Q: What does PET-OMat-S+D3(BJ) (machine-learned potential) give for ilmenite-type ZnTiO3 (+1.5% uniaxial strain along [0001])?
A: The E_strain is 1.360 meV/atom and the uniaxial normal stress (compression negative) is 2.744 GPa.

Q: What does SevenNet-0 (machine-learned potential) give for HfTa2C3 (space group #71)?
A: The average volume per atom is 11.6 Å³ per atom.

Q: What does DFT-PBEsol give for Pt3Ag2Cu (space group P-3m1)?
A: The lowest Γ-point phonon frequency excluding acoustic modes (imaginary reported as negative) is 35.20 1/cm, the ρab (phonon-limited, 300 K) is 3.276 uOhm cm, the 300 K lattice-scattering resistivity along c is 4.601 uOhm cm, the λep is 0.162 and the average distance an electron travels between collisions at 300 K is 27.43 nm.

In the lab, CuInSe2 (I-42d) shows a highest zone-centre phonon of 212 cm⁻¹ (unpolarised far-infrared reflectivity).
Q: What does PET-OMAD-S (machine-learned potential) give for CuInSe2 (space group #156) (remark: without LO-TO splitting)?
A: The top zone-centre optical mode is 226 1/cm.

Task: estimate the hybrid DFT (HSE06) result for Zr2Co2BiSb (space group P-4m2) (2 + 2 superlattice).
Answer: theoretical energy gap 1.41 eV

Task: estimate the DFT (LDA) result for TaWMoAs3 (space group #146).
Answer: electronic density of states near the Fermi level (within about 0.2 eV) 0.593 states/eV per atom

Task: estimate the hybrid DFT (HSE06) result for Cu2HgIn2S5 (space group #8).
Answer: enthalpy of formation -0.55 eV/atom

Task: estimate the hybrid DFT (HSE06) result for FeF4 (space group #65) (-0.75% uniaxial strain along [100]) (remark: not the ground state).
Answer: theoretical energy gap 2.68 eV

Task: estimate the r2SCAN+SOC result for LaZn3Al (space group #107).
Answer: average volume per atom 19.7 Å³ per atom

Q: What does DFT-PBEsol give for NbPt4 (space group #87)?
A: The enthalpy of formation is -0.54 eV/atom.

Q: What does r2SCAN+SOC give for YTiSi (space group P4/nmm)?
A: The average volume per atom is 20.6 Å³ per atom.

Task: estimate the PET-OMAD-S (machine-learned potential) result for Zn7Se6Te (space group #44).
Answer: average volume per atom 23.1 Å³ per atom

Q: What does DFT (r2SCAN) give for Ba2MnZn2As2O2 (space group I4/mmm) (+0.5% biaxial strain in the (001) plane)?
A: The electronic density of states near the Fermi level (within about 0.2 eV) is 0.051 states/eV per atom, the spin polarisation in the vicinity of the Fermi level is 45.47 %, the maximum site-projected spin moment is 4.190 Bohr magnetons, the E_strain is 0.500 meV/atom and the mean in-plane stress σ∥ (positive = tensile) is 0.824 GPa.

Q: What does DFT-PBEsol give for BiYF6 (space group #225)?
A: The electron band mass is 0.93 mₑ.

Q: What does DFT (LDA) give for Pd3S2 (space group #155)?
A: The average volume per atom is 16.2 Å³ per atom.

Q: What does DFT (LDA) give for V2Pt3 (space group #139)?
A: The electronic density of states near the Fermi level (within about 0.2 eV) is 0.688 states/eV per atom.

Task: estimate the hybrid DFT (HSE06) result for Ba2LaTaO6 (space group #148) (+1.2% biaxial strain in the (10-10) plane).
Answer: lowest Γ-point phonon frequency excluding acoustic modes (imaginary reported as negative) 61.50 1/cm

Q: What does hybrid DFT (HSE06) give for Ag3BiSe4 (space group #12) (remark: doubtful: it includes the strain energy of another functional's geometry)?
A: The enthalpy of formation is -0.14 eV/atom.

Q: What does DD-RSH-CAM+SOC give for InAlGa2O6 (space group Cm)?
A: The theoretical energy gap is 5.74 eV.

Measurements on TaSe2 (P63/mmc) find a volume of 21.75 Å³/atom (diffraction).
Q: What does r2SCAN+D3(BJ) give for 3R-TaSe2 (space group R3m)?
A: The average volume per atom is 22.1 Å³ per atom.

Q: What does hybrid DFT (HSE06) give for ZnMoN2 (space group #194) (-1.5% biaxial strain in the (10-10) plane)?
A: The average volume per atom is 9.5 Å³ per atom.

Task: estimate the DFT-PBEsol result for Ca2N2Se (space group #15).
Answer: theoretical energy gap 0.00 eV

Task: estimate the DFT (r2SCAN) result for AgPdH3 (space group #194) (on the lattice of KPdH3).
Answer: electronic density of states near the Fermi level (within about 0.2 eV) 0.103 states/eV per atom

Task: estimate the rVV10 result for ScGeSbTe4 (space group R3m) (+1.5% biaxial strain in the (0001) plane).
Answer: E_strain 2.885 meV/atom and mean in-plane stress σ∥ (positive = tensile) 0.978 GPa